Formula & Space group & experiment & Functional & V/N [Å³/atom] \\
\hline
GaIn4N5 & Cmc21 & - & r2SCAN+rVV10 & 14.5 \\
InSb-IV & Cmcm & InSb (F-43m): volume 34.12 Å³/atom (diffraction) & r2SCAN+rVV10 & 27.9 \\
CaLiO & P42/mmc & - & DFT (r2SCAN) & 15.3 \\
BaO5Sn2 & Cmce & - & hybrid DFT (HSE06) & 14.5 \\
CaLi2MgP2 & P3m1 & - & SCAN & 17.9 \\
O4Rh2Sr & P21/m & - & DFT (r2SCAN) & 13.4 \\
HfN6Re2W & Amm2 & - & DFT (r2SCAN) & 11.4 \\
NPbZn2 & P63/mmc & - & DFT (r2SCAN) & 16.3 \\
BIrNa3 & P4/nmm & - & DFT (r2SCAN) & 25.4 \\
Pd2B & Pbcn & Pd2B (Pnnm): volume 12.47 Å³/atom (diffraction) & DFT (r2SCAN) & 12.7 \\
Cs3Ge2Pb2Rb & C2 & - & DFT (r2SCAN) & 45.2 \\
Pt2AgZn & P4/mmm & - & DFT (r2SCAN) & 15.2 \\
wurtzite AlP & P63mc & - & DFT (r2SCAN) & 20.6 \\
CdHf2Ir4Mg & I41/amd & - & DFT (PBEsol) & 16.1 \\
HfN4Sc2Ti & R-3m & - & DFT (PBEsol) & 10.7 \\
Cr2O6RaV & Cmcm & - & r2SCAN+U & 14.3 \\
BaF2O3W & Pbcm & - & DFT (r2SCAN) & 16.2 \\
NO2F & C2/c & - & r2SCAN+rVV10 & 12.7 \\
In3Li2Sn3 & Imm2 & - & DFT (r2SCAN) & 27.7 \\
Co4Mn19S14 & P-4m2 & - & DFT (r2SCAN) & 18.9 \\
Hf2HgO12Sr3Zr2 & R-3 & - & DFT (r2SCAN) & 13.6 \\
KInSiTe4 & I222 & - & DFT (r2SCAN) & 38.4 \\
Ga2GeO5 & C2/m & - & HSEsol & 11.3 \\
Ag2CaLaO4 & P4/mmm & - & DFT (PBEsol) & 14.1 \\
Lu3Os & Pnma & - & DFT (r2SCAN) & 24.6 \\
Al2O3 & Cm & Al2O3 (R-3c): volume 8.50 Å³/atom (diffraction) & hybrid DFT (HSE06) & 9.9 \\
N2ScZr & P-3m1 & - & DFT (r2SCAN) & 11.7 \\
Cu2Pa4O11 & C2/c & - & r2SCAN+U & 16.0 \\
BeO3Zn2 & Imm2 & - & DFT (r2SCAN) & 9.9 \\
FeMgO12V4 & C2/c & - & r2SCAN+U & 13.8 \\
MgO2 & Pbca & - & DFT (r2SCAN) & 9.5 \\
CuSn4Ti2 & P4/mbm & - & DFT (r2SCAN) & 20.9 \\